Simulation summary

We ran mBEEF on neutral V_Zr in ZrZn3 (P6_3/mmc) (24-atom cell, Zn-rich) (remark: doubtful: it includes the strain energy of another functional's geometry) and found that its defect formation energy is 0.94 eV.

We ran r2SCAN on In_Al in Pd2CuAl4 (P4/mmm) (1 in 16) and found that its ΔE_sub is 0.76 eV.

When UCuSb2 (P4/nmm) is calculated with r2SCAN, the N(E) within ~0.2 eV of EF is 0.803 states/eV per atom, the spin polarisation in the vicinity of the Fermi level is 73.48 % and the maximum local spin moment is 2.417 Bohr magnetons.

When neutral Mg_Al in MgAg6Al (P4/mmm) (32-atom cell, from the pure elements) is calculated with PBEsol, the defect formation energy is -0.29 eV.

We ran PBEsol on neutral v_V in Na2NiVF7 (Imma) (44-atom cell) (remark: not the ground state; doubtful: two programs disagree under PBEsol) and found that its net spin magnetic moment per cell is 11 Bohr magnetons.

We ran r2SCAN on neutral v_Nb (site 2 of 2) in Nb2MoVS8 (Pmm2) (24-atom cell) and found that its N(E) within ~0.4 eV of EF is 0.387 states/eV per atom, its spin polarisation in the vicinity of the Fermi level is 20.26 %, its net spin magnetic moment per cell is 1.171 Bohr magnetons and its maximum local spin moment is 1.019 Bohr magnetons.

We ran r2SCAN+D3(BJ) on a 2D form of PtTa2S2Se4 (C2/m) (1 layer) and found that its N(E) within ~0.2 eV of EF is 0.146 states/eV per atom.

We ran SOGGA on Sc4IrBi2 (I4/mcm) and found that its N(E) within ~0.4 eV of EF is 0.705 states/eV per atom.

When InGaCuO4 (Cm) is calculated with PBEsol, the reflectance R at λ = 589 nm is 10.74 %, the index of refraction at 589 nm is 1.846, the k (589 nm) is 0.414, the index of refraction at 193 nm is 2.052 and the k (193 nm) is 0.644.

We ran TASK on the Hf2NbWC4 (010) surface (C2/m) (4.7 Å film) and found that its N(E) within ~0.2 eV of EF is 0.295 states/eV per atom.

We ran HISS+SOC on a (11-20) film of TlCdInBr6 (about 10 Å thick, with I for the outermost Br) and found that its theoretical lowest direct band-gap energy E_dir is 3.603 eV.

We ran MACE-MPA-0 (machine-learned potential) on KLuO2 (P6_3/mmc) and found that its min. optical phonon freq. at Γ (imag. as negative) is 39.25 cm⁻¹.

When the (010) surface of lithium azide (LiN3) (C2/m) (8.2 Å film) is calculated with HSE06, the mean nearest-neighbour (NN) spacing is 1.408 angstrom, the geometric slab thickness excluding atomic radii is 6.717 angstrom and the shortest interatomic contact is 1.162 angstrom.

Measurements on Sr2SnO4 (Cmce) find an optical gap of 4.6 eV (roughly, at an unstated temperature, by optical absorption). We ran DD-r2SCANH on Sr2SnO4 (P42/ncm) and found that its theoretical widest DOS gap near the Fermi level EF is 5.990 eV and its theoretical occupied-unoccupied gap is 5.990 eV.

When neutral O_i in ScTeS (Cmcm) (36-atom cell, from the pure elements) is calculated with PBEsol, the defect formation energy is -2.05 eV.

When neutral V_O in CaRh3O4 (Pm-3n) (32-atom cell, from the pure elements) is calculated with TM (remark: doubtful: it includes the strain energy of another functional's geometry), the defect formation energy is 3.20 eV.

When a (010)-oriented slab of Co2Ge3 (about 10 Å thick) is calculated with LDA, the N(E) within ~0.2 eV of EF is 0.461 states/eV per atom.

When Br_F in LiSrCuF6 (P312) (1 in 18) is calculated with r2SCAN+rVV10, the net spin magnetic moment per cell is 6 Bohr magnetons and the maximum local spin moment is 1.236 Bohr magnetons.

We ran LDA on Hg_Al in cubic TiAl3 (1 in 24) (remark: doubtful: it includes the strain energy of another functional's geometry) and found that its ΔE_sub is 0.22 eV.

We ran PET-OMat-S (machine-learned potential) on a neutral Mn-on-Pd antisite in MnPdCu4 (F-43m) (24-atom cell, from the pure elements) and found that its defect formation energy is 1.15 eV.

When Pb3Sn3TeSe5 (Cm) is calculated with PBEsol, the calculated density is 7.388 g/cm^3, the mean nearest-neighbour (NN) spacing is 2.993 angstrom, the cell parameter a is 42.81 angstrom, the unit-cell parameter b is 4.301 angstrom, the unit cell dimension c is 7.437 angstrom and the cell angle beta (conventional cell) is 99.95 degrees.

We ran B3PW91 on Ba3La3AsP2Se3 (Cm) and found that its ΔE_mix vs. R3m BaLaPSe and R3m BaLaAsSe is 0.663 meV per atom.

When the SrVZnF6 (11-20) surface (P312) (8.1 Å film) is calculated with HSE06, the surface formation energy is 0.60 J/m2.

We ran HISS on Ta_Nb in MgNb2Ir2 (P4/mbm) (1 in 12) and found that its N(E) within ~0.4 eV of EF is 0.386 states/eV per atom.

We ran r2SCAN+D3(BJ) on Au_Mg in Rb3MgH5 (I4/mcm) (1 in 4) and found that its ΔE_sub is 1.28 eV.

When a sheet of SrCdAsI (R-3m) (1 layer) is calculated with r2SCAN+D3(BJ), the hole effective mass (harmonic mean over directions) is 0.250 m0.

We ran r2SCAN on the (100) surface of MnNi2Cu (I4/mmm) (3.6 Å film) and found that its N(E) within ~0.2 eV of EF is 0.653 states/eV per atom, its spin polarisation in the vicinity of the Fermi level is -51.30 % and its maximum local spin moment is 4.188 Bohr magnetons.

When the Y2CoAl4Ge2 (001) surface (I4/mmm) (9.7 Å film) is calculated with r2SCAN, the theoretical band gap Eg is 0.00 eV.

We ran HISS on a (100) film of NbMo2Al8 (about 14 Å thick (on the ordered crystal's own axes), with Co for the outermost Al) and found that its magnetization M is 0.11 μB/atom.

We ran HSE06 on neutral V_In (6-fold site) in Cu2In3 (P-3m1) (30-atom cell) and found that its N(E) within ~0.4 eV of EF is 0.300 states/eV per atom.

When I substituting for Se in Pd5Se2 (P-1) (1 in 8) is calculated with PET-MAD-S 1.6 (machine-learned potential), the ΔE_sub is 1.10 eV.

When the MgPt5Al2 (100) surface (I4/mmm) (6.0 Å film) is calculated with HSE06, the theoretical band gap Eg is 0.00 eV.